Calculated properties

Ga$_2$Al$_3$P$_4$As (space group No. 44), at p = 8 GPa
functional: r²SCAN
lowest ω$_{opt}$(Γ) (< 0 if imaginary): 77.78 cm⁻¹

Hg3PtSn8 (space group Pm-3m), on the lattice of Zn3PtSn8
functional: HSE
lowest ω$_{opt}$(Γ) (< 0 if imaginary): 39.54 cm⁻¹

Ga$_3$BNSb$_3$ (space group No. 38)
functional: PET-OMAD-S (machine-learned potential)
lowest ω$_{opt}$(Γ) (< 0 if imaginary): 60.54 cm⁻¹

HfAg5 (space group P4/mmm)
functional: optB88-vdW
lowest ω$_{opt}$(Γ) (< 0 if imaginary): 44.24 cm⁻¹

In$_3$AlNP$_3$ (space group No. 8)
functional: MACE-MPA-0 (machine-learned potential)
lowest ω$_{opt}$(Γ) (< 0 if imaginary): 57.68 cm⁻¹

In$_4$GaP$_5$ (space group No. 82), -4.5% [100] uniaxial strain
functional: r²SCAN
lowest ω$_{opt}$(Γ) (< 0 if imaginary): 79.67 cm⁻¹

CsKLi$_2$ZrTe$_4$ (space group No. 3), fixed CsKLi$_2$ZrSe$_4$ cell
functional: GGA-PBEsol
lowest ω$_{opt}$(Γ) (< 0 if imaginary): 38.17 cm⁻¹

α-stannous sulfide, at p = 2 GPa
functional: r²SCAN
lowest ω$_{opt}$(Γ) (< 0 if imaginary): 43.59 cm⁻¹
orientation-averaged phonon thermal conductivity at room temperature: 2.762 W/(m K)
mean κ$_{lat}$ of the monoisotopic crystal at room temperature: 2.833 W/(m K)
experiment: SnS (Pnma) at ambient pressure: thermal conductivity = 1.918 W/(m K) (polycrystal, 99% dense, 323 K, total conductivity from thermal diffusivity)